{"compound": "TaHf2ScO8", "space_group": "I-4, #82", "method": "SCAN", "remark": "doubtful: it includes the strain energy of another functional's geometry", "formation energy from the elements [eV/atom]": -3.66}
{"compound": "AuGd2P2As", "space_group": "Pnma, #62", "method": "PBE+U", "net magnetic moment μ [μB/atom]": 0.00}
{"compound": "TaB (tantalum monoboride)", "space_group": "Fm-3m, #225", "system": "fixed TaC cell", "method": "WC", "density of states within about 0.2 eV of the Fermi energy [states/eV per atom]": 0.170, "Fermi velocity averaged over the Fermi surface [10⁵ m/s]": 6.904}
{"compound": "AsI3 (arsenic triiodide)", "system": "two-dimensional crystal", "method": "hybrid DFT (HSE06)", "ionization potential [eV]": 6.83}
{"compound": "RuO2", "space_group": "P42/mnm", "system": "-2.4% biaxial strain in the (001) plane", "method": "GFN1-xTB (tight binding)", "volume [Å3/atom]": 10.2, "expt.": "unstrained RuO2 (P42/mnm): volume = 10.45 Å³/atom (diffraction)"}
{"compound": "ScNbO4 (scandium niobate)", "space_group": "P-4m2, #115", "method": "optB86b-vdW", "remark": "doubtful", "electron effective mass [m_0]": 0.60}
{"compound": "MgAgHBr2", "space_group": "Pmmm, #47", "method": "DFT (PBEsol)", "electron effective mass [m_0]": 0.32}
{"compound": "CrRe2", "space_group": "P-3m1, #164", "method": "DFT (r2SCAN)", "remark": "doubtful: it includes the strain energy of another functional's geometry", "formation energy from the elements [eV/atom]": 0.30}
{"compound": "cubic LaAlO3", "space_group": "Pm-3m", "method": "PBE0@PBE", "calculated energy gap [eV]": 5.86, "expt.": "LaAlO3 (amorphous): band gap = 5.6 eV"}
{"compound": "LuTbTe2", "space_group": "R-3m", "method": "DFT (PBEsol)", "density of states within about 0.2 eV of the Fermi energy [states/eV per atom]": 2.155, "Fermi velocity averaged over the Fermi surface [10⁵ m/s]": 1.326, "spin polarization P close to the Fermi level [%]": -78.82, "maximum site-projected spin moment [Bohr magnetons]": 5.509}
{"compound": "wurtzite cadmium selenide", "system": "(11-20)-plane biaxial strain: +0.8%", "method": "PET-OMAD-S (machine-learned potential)", "lowest zone-center optical phonon frequency (negative if imaginary) [1/cm]": 33.15}
{"compound": "ordered Ga0.75Al0.25As", "space_group": "P3m1, #156", "system": "-1.5% axial strain in the [0001] direction", "method": "MACE-MPA-0+D3(BJ) (machine-learned potential)", "volume [Å3/atom]": 22.8}
{"compound": "ordered Sn0.5Si0.5O2", "space_group": "C222_1, #20", "method": "DFT (r2SCAN)", "remark": "doubtful", "mh* (harmonic average over directions) [m_0]": 4.086}
{"compound": "Sn4WTi", "space_group": "Fdd2, #43", "system": "(001)-plane biaxial strain: +4.5%", "method": "DFT (PBEsol)", "volume [Å3/atom]": 22.0}
{"compound": "TiAl2SrO6", "space_group": "I-42m, #121", "method": "DFT (LDA)", "mh* (harmonic average over directions) [m_0]": 0.991}
{"compound": "TiO2 (titanium dioxide)", "space_group": "P4_2/nmc, #137", "method": "MS2", "volume [Å3/atom]": 9.8, "expt.": "TiO2 (P42/mnm): volume = 10.41 Å³/atom (diffraction)"}